We ran DFT (r2SCAN) on O6Pb2TiZr [Pmm2] ((001) in-plane biaxial strain of +1%) (remark: doubtful) and found that its effective mass of electrons is 1.16 m_e.

We ran PBE+D3(BJ) on PtS4Ti [P2/m] (remark: doubtful: the gap is so narrow that the bands may be inverted) and found that its effective mass of electrons is 0.38 m_e.

When SiO2 [P6222] (-3.6% uniaxial strain along [1-100]) is calculated with GLLB-SC, the effective mass of electrons is 0.56 m_e. Measurements on SiO2 (amorphous) find an electron mass of 0.5 m_e (film, tunnelling effective mass, thermally grown thin oxide, Fowler-Nordheim tunnelling).

We ran DFT-LDA on Al2TeSe [R3m] (remark: doubtful) and found that its effective mass of electrons is 0.38 m_e.

When kyanite (Al2SiO5) [P-1] (at 3 GPa) is calculated with DFT (PBEsol), the effective mass of electrons is 0.41 m_e.

When Al3As4Ga5P4 [R3m] ((10-10) in-plane biaxial strain of +1%) is calculated with DFT (PBEsol), the effective mass of electrons is 0.09 m_e.

We ran DFT (r2SCAN) on AlO3Y [Imma] ([100] axis strained uniaxially by -1.5%) and found that its effective mass of electrons is 0.78 m_e.

When AlGa2N4Y [I-4] ([001] axis strained uniaxially by +1.6%) is calculated with DFT (PBEsol), the effective mass of electrons is 0.26 m_e.

We ran WC on MgZn7O8 [Pm] (-0.5% uniaxial strain along [001]) and found that its effective mass of electrons is 0.17 m_e.

When rutile-type CaBr2 [P42/mnm] (at 3 GPa) is calculated with DFT (PBE), the effective mass of electrons is 0.74 m_e.

When O8Sn7Zn [Pmm2] ((001) in-plane biaxial strain of -1.5%) is calculated with DFT-LDA, the effective mass of electrons is 0.40 m_e.

We ran DFT (PBEsol) on ordered Sn0.1Si0.4Ge0.5 [Cm] ([001] axis strained uniaxially by -1%) (remark: doubtful: the gap is so narrow that the bands may be inverted) and found that its effective mass of electrons is 0.22 m_e.

When GeSn2N4 [P21/m] (+2% uniaxial strain along [001]) is calculated with AM05 (remark: doubtful: the gap is so narrow that the bands may be inverted), the effective mass of electrons is 0.11 m_e.

When B2NP [P-4m2] ((001) in-plane biaxial strain of -2.4%) is calculated with DFT (PBEsol) (remark: doubtful: the gap is so narrow that the bands may be inverted), the effective mass of electrons is 0.20 m_e.

We ran DFT (PBE) on InN4Sc2Y [P4mm] (at 5 GPa) and found that its effective mass of electrons is 0.26 m_e.

We ran GLLB-SC on BN [P-6m2] ((0001) in-plane biaxial strain of +1.5%) (remark: doubtful: the k-points may have missed a band edge, or a crossing of bands) and found that its effective mass of electrons is 0.84 m_e.

When Ga4N6ScY [Cm] (+1.6% biaxial (100) strain at constant perpendicular cell length) is calculated with DFT (r2SCAN), the effective mass of electrons is 0.41 m_e.

When Zn2CdSe3 [Cmc21] is calculated with DFT (r2SCAN), the effective mass of electrons is 0.12 m_e.

When Ga5InN6 [Cm] ((001) in-plane biaxial strain of +2%) is calculated with DFT (PBE), the effective mass of electrons is 0.11 m_e.

When NbO5Ta [Pm] (+3% [001] uniaxial strain, lateral dimensions fixed) is calculated with vdW-DF-cx (remark: doubtful), the effective mass of electrons is 0.51 m_e.

We ran DFT (PBE) on HfZrTiO6 [P3m1] and found that its effective mass of electrons is 2.00 m_e.

We ran PBE+U on HfPb2Se6Ti [Pmm2] and found that its effective mass of electrons is 0.86 m_e.

When InGaZnO4 [R3m] (-1.5% uniaxial strain along [0001]) is calculated with DFT (PBEsol), the effective mass of electrons is 0.19 m_e. Experimentally, unstrained InGaZnO4 (amorphous) has an electron mass of 0.34 m_e.

We ran DFT (PBEsol) on ZrO2 [Pca21] (remark: doubtful) and found that its effective mass of electrons is 1.81 m_e.

When Al2B3N3P2 [Cm] (at 5 GPa) is calculated with DFT (r2SCAN), the effective mass of electrons is 0.46 m_e.

When BrCuI3Sc [Cm] is calculated with DFT-LDA (remark: doubtful: the gap is so narrow that the bands may be inverted), the effective mass of electrons is 0.88 m_e.

When ordered CdS0.5Se0.5 [P3m1] ((11-20) in-plane biaxial strain of +1.5%) is calculated with PBE+D3(BJ), the effective mass of electrons is 0.10 m_e.

When CsF6RbZr [P-3m1] ([1-100] axis strained uniaxially by -0.75%) is calculated with DFT (PBE) (remark: doubtful: the result may have an error that comes from the set-up or the analysis), the effective mass of electrons is 4.58 m_e.

When CF5Y3 [P-62m] is calculated with DFT (r2SCAN) (remark: doubtful), the effective mass of electrons is 0.65 m_e.

We ran SCAN on Al3InO8Zn2 [R-3m] and found that its effective mass of electrons is 0.32 m_e.

We ran rSCAN on tausonite (O3SrTi) ([111] axis strained uniaxially by +1.5%) and found that its effective mass of electrons is 0.62 m_e. In experiments on O3SrTi (Pm-3m), the electron mass is 1.5 mₑ (a cyclotron mass, at a low temperature, by quantum oscillations, on electron-doped single crystals).

When ordered AlAs0.5Sb0.5 [P-4m2] is calculated with DFT (PBEsol), the effective mass of electrons is 0.13 m_e.